AM05 predicts that PbCa2Ba in #63 has a Debye temperature (elastic) of 165.4 K.
r²SCAN predicts that Zn6SSeTe4 in #8 has a Debye temperature (elastic) of 197.5 K.
GGA-PBEsol gives Na2MnF6 in P-31m a Debye temperature (elastic) of 391.1 K.
GGA-PBEsol gives NiRuY2Ge4 in #38 a Debye temperature (elastic) of 263.1 K.
vdW-DF2 predicts that IrHfSi in #62 has a Debye temperature (elastic) of 341.7 K. When IrHfSi (Pnma) is measured, the Debye temperature is 323 K (orthorhombic Co2Si-type, ceramic, calorimetric, low-temperature heat capacity).
PET-OMat-S (machine-learned potential) predicts that Al4B3P7 in #44 has a Debye temperature (elastic) of 668.5 K.
r²SCAN predicts that RhCaO6Br in #149 (on the lattice of SrRhO6Br) has a Debye temperature (elastic) of 443.1 K.
r²SCAN predicts that BeCaSbH in #156 has a Debye temperature (elastic) of 409.1 K.
GGA-PBEsol gives BaHOI in #186 a Debye temperature (elastic) of 148.7 K.
r²SCAN predicts that In3AsS3 in #11 has a Debye temperature (elastic) of 269.1 K.
r²SCAN predicts that B2 CoTi in #221 has a Debye temperature (elastic) of 508.1 K. As measured, CoTi (Pm-3m) has a Debye temperature of 400 K (from elastic constants, quoted from Siethoff).
r²SCAN gives Cs2BaZn2Te4 in C2/m a Debye temperature (elastic) of 141.3 K.
HSE gives TiNi2Zn in P4/mmm a Debye temperature (elastic) of 358.8 K.
GGA-PBEsol gives Au3Ag2MgLi in #5 a Debye temperature (elastic) of 205.0 K.
GGA-PBEsol gives La4SbP2Te in P2/m (on the lattice of La4SbP2Se) a Debye temperature (elastic) of 277.5 K.
GGA-PBEsol predicts that Bi2InGaC2O2 in P3m1 (on the lattice of Y2InGaC2O2) has a Debye temperature (elastic) of 274.0 K.
r²SCAN predicts that Y4SiPTe2 in #74 has a Debye temperature (elastic) of 330.3 K.
r²SCAN gives ZnCdMgSe3 in #44 a Debye temperature (elastic) of 231.4 K.
HSE gives Nb5Pt in C2/m a Debye temperature (elastic) of 324.6 K.
GGA-PBEsol gives Nb3GaN in Cmcm a Debye temperature (elastic) of 477.3 K.
GGA-PBEsol predicts that Co4Ir2MoTi in #38 has a Debye temperature (elastic) of 494.6 K.
SevenNet-0 (machine-learned potential) predicts that Al7N2P2As3 in #8 has a Debye temperature (elastic) of 406.8 K.
r²SCAN gives In3Cu3Ni4 in #10 a Debye temperature (elastic) of 270.6 K.
GGA-PBEsol predicts that CaPtInSn in Cmc21 (at 2 GPa) has a Debye temperature (elastic) of 252.2 K.